DFT results

Formula  Symmetry  Case  experimental value  Functional  Remark  Result
HfSnO4  Cmmm  -0.5% uniaxial strain along [001]  -  DFT (PBEsol)  -  theoretical lowest direct band-gap energy E_dir 2.103 eV
Mg2YCP  P4mm  -  -  r²SCAN+rVV10  doubtful: the gap is so narrow that the bands may be crossed or inverted  theoretical lowest direct band-gap energy E_dir 0.194 eV
ordered Ge0.75Si0.25  P3m1  [0001], [11-20] shear strain component = +2.25%  -  SCAN  -  theoretical lowest direct band-gap energy E_dir 0.228 eV
Li4AlGa3O8  P1  -  -  HSE06@PBE  -  theoretical lowest direct band-gap energy E_dir 5.454 eV
tetragonal Cu2S  -  uniaxially strained by -1% along [110]  Cu2S (γ (chalcocite), P21/c): smallest direct gap = 1.7 eV (film, 300 K, transmission and reflection)  r²SCAN+D3(BJ)-ATM  -  theoretical lowest direct band-gap energy E_dir 1.169 eV
ordered Sn0.8Ge0.2S0.6Te0.4  R3m  +1% isotropic strain within the (0001) plane  -  r2SCAN meta-GGA  doubtful: the gap is so narrow that the bands may be crossed or inverted  theoretical lowest direct band-gap energy E_dir 0.322 eV
cubic BaTiO3  Pm-3m  +1.2% isotropic strain within the (001) plane  unstrained BaTiO3 (Pm-3m): band gap = 3.41 eV (thermal gap from high-temperature equilibrium conductivity (above 600 C), conductivity minimum vs PO2)  HSE06 hybrid DFT  -  theoretical lowest direct band-gap energy E_dir 3.092 eV
B-Nb2O5  -  +1.6% axial strain along [010] at fixed cross-section  unstrained Nb2O5 (orthorhombic, Pbam): band gap = 3.5 eV  DFT (PBEsol)  -  theoretical lowest direct band-gap energy E_dir 2.704 eV
rhombohedral BiFeO3  R3c  -  ordered moment = 3.7 μB (perovskite, for Fe, neutron diffraction)  HSE06 hybrid DFT  -  theoretical lowest direct band-gap energy E_dir 3.345 eV; maximum local spin moment 4.130 μB
TaO2F  P4/mmm  uniaxially strained by +1.5% along [110]  unstrained TaO2F (Pm-3m): optical gap = 4.1 eV (powder, diffuse reflectance)  GW (G0W0@PBE)  -  theoretical lowest direct band-gap energy E_dir 3.813 eV
MgTaNbO6  P-421m  -2.4% isotropic strain within the (001) plane  -  DFT (PBEsol)  -  theoretical lowest direct band-gap energy E_dir 2.675 eV
SnSSe  P21/m  -  -  optB88-vdW  -  theoretical lowest direct band-gap energy E_dir 0.810 eV
ordered GaTe0.5Se0.5  -  freestanding sheet  -  DFT (PBEsol)  -  theoretical lowest direct band-gap energy E_dir 1.168 eV
GaSe  I4/mcm  -  GaSe (mixed γ-ε): smallest direct gap = 2.13 eV (single crystal, 1.5 K, at zone centre, mixed γ-ε stacking, exciton series fit)  TASK  -  theoretical lowest direct band-gap energy E_dir 0.633 eV
ordered Ba0.5Sr0.5TiO3  Fm-3m  +4.5% isotropic strain within the (001) plane  Ba0.5Sr0.5TiO3 (alloy, Pm-3m): smallest direct gap = 3.96 eV (film, optical transmittance)  PBE0  -  theoretical lowest direct band-gap energy E_dir 3.680 eV
calcite-type FeBO3  -  spins antiparallel between neighbouring (0001) planes  -  rSCAN  -  theoretical lowest direct band-gap energy E_dir 1.631 eV
ordered Si0.5Ge0.5  P3m1  +3% (0001) biaxial strain, out-of-plane dimension fixed  -  mBJ  -  theoretical lowest direct band-gap energy E_dir 0.734 eV
Au2S3  Fdd2  -  -  HSE06@PBE  doubtful: the step to a band edge, which was taken from another method's bands, may not hold here  theoretical lowest direct band-gap energy E_dir 0.892 eV
CsBiSeTe  Pmm2  -  -  HSEsol  -  theoretical lowest direct band-gap energy E_dir 1.051 eV
CdGe2Cl6  P-3m1  -  -  rVV10  -  theoretical lowest direct band-gap energy E_dir 2.642 eV
ordered Hf0.5Ti0.5O2  C2/m  +4.5% (001) biaxial strain, out-of-plane dimension fixed  -  B3LYP+D3(BJ)-ATM  -  theoretical lowest direct band-gap energy E_dir 5.068 eV
GeF2  Pnma  +1.5% (001) biaxial strain, out-of-plane dimension fixed  -  DFT-LDA  -  theoretical lowest direct band-gap energy E_dir 4.232 eV
ordered InTe0.5Se0.25S0.25  P3m1  uniaxially strained by -0.5% along [11-20]  -  HSE06 hybrid DFT  doubtful: the step to a band edge, which was taken from another method's bands, may not hold here  theoretical lowest direct band-gap energy E_dir 0.633 eV
HfSSe  -  freestanding sheet, biaxially strained in plane by +2.4%  -  rSCAN  -  theoretical lowest direct band-gap energy E_dir 2.019 eV